DFT results

Calculations on Pd₃Ca₂Si (#166) (+2% biaxial strain in the (11-20) plane) with optB88-vdW yield a D(E) averaged from about 0.2 eV below to about 0.2 eV above EF of 0.337 states/eV per atom, a strain energy of 8.290 meV atom⁻¹ and an average in-plane stress (σxx + σyy)/2 (tensile > 0) of 3.419 GPa.
Calculations on InKRb₂I₃Br (#6) with r²SCAN yield an effective mass of electrons of 0.54 m₀.
With PET-OMat-S (machine-learned potential), we obtain for Sn₃Ag₂Ba (#191) a single-crystal elastic constant C44 of 13.33 GPa, a Poisson's ratio (Hill) of 0.311, a longitudinal wave velocity of the polycrystalline aggregate of 3.203 km s⁻¹, a transverse sound velocity vt of the polycrystalline aggregate of 1.677 km s⁻¹ and a Debye temperature ΘD from the average sound velocity of 184.4 K.
With r²SCAN+rVV10, we obtain for SnCoCa (#129) an E_form of -0.33 eV/atom.
Calculations on ordered Cd₀.₂Hg₀.₄Zn₀.₄Te (#160) with DFT-LDA yield an effective mass of electrons of 0.03 m₀.
Calculations on CdTiO3 (R3c) with GGA-PBEsol yield a calculated E_gap of 2.54 eV. When CdTiO3 (Pnma) is measured, the band gap is 2.8 eV (powder, diffuse reflectance).
With r²SCAN+SOC, we obtain for V3Cr2W7 (Immm) (+3.6% biaxial strain in the (100) plane) a D(E) averaged from about 0.4 eV below to about 0.4 eV above EF of 0.525 states/eV per atom.
With DFT-LDA, we obtain for Al₄GaZn₃Fe₄ (#44) a D(E) averaged from about 0.4 eV below to about 0.4 eV above EF of 0.793 states/eV per atom.
Calculations on ordered Sn₀.₄Si₀.₆ (#44) (at 6 GPa) with r²SCAN+SOC yield a D(E) averaged from about 0.2 eV below to about 0.2 eV above EF of 0.063 states/eV per atom.
Calculations on InAl2NAs2 (Cm) (on the lattice of InAl2NSb2) with HISS yield a D(E) averaged from about 0.2 eV below to about 0.2 eV above EF of 0.217 states/eV per atom.
With r²SCAN, we obtain for Bi₂Mg₂Sr (#164) a shear modulus (VRH average) of 25.90 GPa, a Young's modulus (Voigt–Reuss–Hill average) of 63.06 GPa, a single-crystal elastic constant C11 of 74.07 GPa, a single-crystal elastic constant C12 of 22.20 GPa and a single-crystal elastic constant C13 of 19.14 GPa.
With GGA-PBEsol, we obtain for SnAgSeF (#129) an E_form of -0.94 eV/atom.
With r²SCAN, we obtain for Sc₂S₂Te (#71) a static dielectric constant κ of 19.4.
Calculations on beta-SrCN₂ (+1.8% shear strain between [11-20] and [0001]) with HSE06+BSE yield a binding energy of the first direct exciton of 1.332 eV and a refractive index at 589 nm including excitonic effects of 1.925.
Calculations on RhNb (#10) (at 3 GPa) with PET-OMat-S (machine-learned potential) (remark: without LO-TO splitting) yield a maximum zone-center phonon frequency (no LO-TO splitting) of 212 1/cm.
Calculations on CoCu₂Sr₂O₂S₂ (#139) with vdW-DF yield a calculated E_gap of 0.00 eV.
Calculations on NbSc₂LiO₆ (#146) (+1.5% biaxial strain in the (0001) plane) with r²SCAN yield an average volume per atom of 11.8 Å³/atom.
Calculations on MgCO3 (P321) (+2% uniaxial strain along [0001]) with GGA-PBEsol yield an average volume per atom of 9.5 Å³/atom. Measurements on unstrained MgCO3 (R-3c) find a volume of 9.31 Å³/atom (297 K, diffraction).
Calculations on Sn4S5 (I4/m) (+1.2% biaxial strain in the (110) plane) with HSE yield a calculated E_gap of 0.00 eV.
With GGA-PBEsol, we obtain for Mg2SnGeAsP3 (P1) a harmonic mean of the directional hole effective masses of 0.255 m₀, a shear modulus (VRH average) of 26.66 GPa, a Young's modulus (Voigt–Reuss–Hill average) of 69.86 GPa, a highest phonon frequency at q = 0 for the cell used in the calculation of 369.1 1/cm, a Mg₂SnGeP₄–Mg₂SnGeAs₄ mixing energy (I-4 endmembers as reference) of 1.729 meV atom⁻¹ and a Poisson's ratio (Hill) of 0.310.
With GGA-PBEsol, we obtain for In₂TeSSe (#9) a calculated E_gap of 1.38 eV.
Calculations on ordered Ga₀.₅Al₁.₅NAs (#156) (on the lattice of GaAl3N2P2) with HSE yield a softest optical mode frequency at q = 0 (negative if unstable) of 45.62 1/cm.
With GGA-PBEsol, we obtain for LiYAuIn (F-43m) (remark: without LO-TO splitting) a maximum zone-center phonon frequency (no LO-TO splitting) of 321 1/cm.
With r²SCAN, we obtain for Hg₃BeS₂Se₂ (#42) (-1% biaxial strain in the (001) plane) an average volume per atom of 23.9 Å³/atom.